Computed values

At the DFT-r2SCAN level, a two-dimensional (2D) nanosheet of Br2 Ti1 shows an electron band mass of 1.26 m_e.

At the DFT-PBE level, ScCdInO4 (R3m) (-3% biaxial strain in the (11-20) plane) shows a calculated energy band gap of 1.33 eV.

At the DFT (LDA) level, Hf1 O4 Si1 (Cmmm, No. 65) shows a V/N of 9.9 Å3/atom. In experiments on Hf1 O4 Si1 (I41/amd), the volume is 10.73 Å³/atom (diffraction).

At the PET-OMat-S (machine-learned potential) level, ordered Ge1.5Si1.5N4 (C2, No. 5) (+1% (010) biaxial strain) shows a V/N of 10.8 Å3/atom.

According to DFT-PBE, ordered Al1.5In0.5NAs (P3m1, No. 156) (P3m1 chemical order, 6% hetero-pairs) has a D_calc of 4.378 g/cm^3, a mean distance to the closest neighbouring atom of 2.123 Å, a lattice constant a of 3.645 Å and a c-axis lattice parameter of 24.64 Å.

According to HSE06@PBE, AlInGa2Zn2O8 (Pm) (-1.5% uniaxial strain along [100]) has a calculated energy band gap of 3.39 eV.

According to DFT-r2SCAN, Nb1 W1 (Cmmm, No. 65) has a formation energy of -0.04 eV per atom.

According to DFT-PBEsol, YSc2AlN4 (Fmmm) has a formation energy of -1.68 eV per atom.

At the DFT (LDA) level, Cd1 Mg2 O4 Sn1 (P4mm, No. 99) (remark: doubtful: it includes the strain energy of another functional's geometry) shows a formation energy of -1.84 eV per atom.

At the PBE+D3(BJ) level, Mo1 S4 Sn1 (P2_1/m, No. 11) (-0.5% (001) biaxial strain) shows an average DOS within approximately ±0.4 eV of the Fermi level of 0.253 states/eV per atom, an E(ε) − E(0) of 0.597 meV atom⁻¹ and a direction-averaged in-plane stress σ_ip (positive for tension) of -0.928 GPa.

According to SevenNet-l3i5 (machine-learned potential), Ge3 Pd3 Pt1 Si1 (Pm, No. 6) has a formation energy of -0.50 eV per atom.

According to DFT-PBEsol, KLiMn3O6 (C2) has an avg. NN distance at the K site (6 neighbors) of 2.520 Å.

At the DFT-r2SCAN level, Cl1 K1 O3 (Pnma, No. 62) (under +6.75% shear between [001] and [100]) shows an electron band mass of 3.62 m_e.

At the DFT-PBEsol level, As3 Mg3 V2 (R32, No. 155) shows a net spin moment of 0.55 μB/atom.

According to HSEsol, Hg1 S4 Sc2 (P-42m, No. 111) has a calculated energy band gap of 2.33 eV.

At the SevenNet-l3i5 (machine-learned potential) level, Au3 O8 Sb3 Sr2 (R32, No. 155) shows a formation energy of -1.03 eV per atom.

At the DFT-PBEsol level, VS2 (Pa-3) (-2% biaxial strain in the (001) plane) shows a D_calc of 4.109 g/cm^3, a mean distance to the closest neighbouring atom of 2.344 Å, a shortest S–neighbor distance in the first coordination shell of 2.344 Å, a longest S bond length in the first coordination shell of 2.606 Å and a lattice strain Δd/d_0 of the (001) planes of 1.349 %.

According to DFT-r2SCAN, Al2 As1 B2 N3 (Cm, No. 8) has an average DOS within approximately ±0.2 eV of the Fermi level of 0.132 states/eV per atom.

At the HSE06@PBE level, defect chalcopyrite ZnGa2S4 (I-4, No. 82) shows a calculated lowest direct bandgap of 3.468 eV.

According to DFT-PBEsol, Ge1 Si2 (Cm, No. 8) has a lattice constant a of 6.742 Å, a length of lattice vector b of 11.68 Å, a c-axis lattice parameter of 6.739 Å, a D_calc of 3.421 g/cm^3, a mean distance to the closest neighbouring atom of 2.365 Å and an angle β between the conventional lattice vectors a and c of 109.5 deg.

At the PBE+D3(BJ) level, ordered WS1.75Se0.25 (P3m1, No. 156) (+2.4% [1-100] uniaxial strain) shows an E(ε) − E(0) of 6.853 meV atom⁻¹ and a σ (uniaxial, tension positive) of 5.264 GPa.

At the PBE+D3(BJ) level, Cd5 Mg1 S6 (P3m1, No. 156) (at the lattice parameters of MgCd5Se6) shows a calculated energy band gap of 1.07 eV.

According to SevenNet-0 (machine-learned potential), Au1 Sc1 Se2 (P3m1, No. 156) (remark: doubtful: it relaxed to a cell whose proportions differ from the given one's by over 8%) has a compression modulus of 18 GPa.

At the DFT-PBEsol level, L10 TiGa (+1.6% (001) biaxial strain) shows a V/N of 15.3 Å3/atom.